Formula & Space group & System & observed & Method & Cell volume per atom [A^3/atom] \\
\hline
Tl2PdCl3Br & Amm2, #38 & - & - & vdW-DF3-opt2 & 30.6 \\
BaZn & Pm-3m & - & - & MACE-MPA-0 (machine-learned potential) & 34.6 \\
Pb3Zn2SeTe4 & R3m & - & - & PBEsol & 35.2 \\
MgSiSe3 & R-3, #148 & - & - & LDA & 21.0 \\
sodium lithium magnesium sulfide (NaLiMgS2) & P3m1, #156 & - & - & PET-OMat-S (machine-learned potential) & 19.9 \\
InAl2As3 & Imm2 & at 2 GPa & - & PET-OMat-S+D3(BJ) (machine-learned potential) & 23.8 \\
Cd4N2BrI & R-3m, #166 & - & - & optB88-vdW & 20.2 \\
Ge2BiAsSe5 & Cm, #8 & - & - & r2SCAN & 27.0 \\
InGaO3 & Cmc21 & - & InGaO3 (P63/mmc): volume = 11.42 Å³/atom (diffraction) & HSE06+D3(BJ) & 12.2 \\
HfCo2In intermetallic & Fm-3m, #225 & - & - & r2SCAN & 15.0 \\
NiAs-type SnCu & - & biaxial ε∥ = +1%, (0001) plane & unstrained SnCu (P63/mmc): volume = 19.33 Å³/atom (diffraction) & MS-B86bl & 18.7 \\
ordered Ba0.8Sr0.2Te & R-3m, #166 & +3.6% [0001] uniaxial strain & - & PBEsol & 41.1 \\
ordered Cs0.5Rb1.5S & P-4m2, #115 & - & - & SevenNet-l3i5+D3(BJ) (machine-learned potential) & 40.2 \\
Hf2WGa3 intermetallic & R-3m, #166 & - & - & mBEEF & 16.6 \\
BaAg2As2 & I4/mmm & - & volume = 23.02 Å³/atom (295 K, diffraction) & HSE06 & 23.6 \\
Mg2Sc2Cu & I4/mmm & -1% uniaxial strain along [100] & - & HSE03 & 20.9 \\
BaAg2AuZn intermetallic & I4mm, #107 & - & - & r2SCAN & 23.5 \\
BaCaZn2Ga2 & P-3m1 & - & - & r2SCAN & 24.2 \\
In2Ga5P7 & R3m & - & - & PET-OMAD-S (machine-learned potential) & 21.6 \\
HgCd4SeTe4 & R3m, #160 & - & - & PBEsol & 33.0 \\
Co2AlSi2 & P-3m1 & +1% biaxial strain in the (0001) plane & - & PBEsol & 12.2 \\
AgSO4 & P-1, #2 & biaxial ε∥ = +3%, (010) plane & - & r2SCAN & 14.1 \\
ZrWS2Te2 & P3m1, #156 & at 2 GPa & - & LDA & 21.4 \\
hafnium ruthenium silicide (HfRu2Si2) & I4/mmm, #139 & - & - & MS0 & 15.2 \\
Ca4La4IrRu & I4/mmm & +0.5% biaxial strain in the (001) plane & - & r2SCAN & 36.8 \\
Ag3PS4 & Pmn2_1, #31 & - & volume = 21.32 Å³/atom (diffraction) & LDA & 19.8 \\
LaMn2Ge2 & Fmmm & - & - & r2SCAN+rVV10 & 19.9 \\
AuGeAs2 & C2/m & - & - & r2SCAN & 20.2 \\
ordered HfTe0.5Se0.5 & Pc, #7 & - & - & N12-SX & 21.2 \\
Mg5PdZn intermetallic & P4/mmm, #123 & - & - & PBEsol & 19.8 \\
Ga2PBi & I-42d, #122 & - & - & PBEsol & 25.1 \\
Nb4Co3Ir & I4/mmm & - & - & PBEsol & 14.2 \\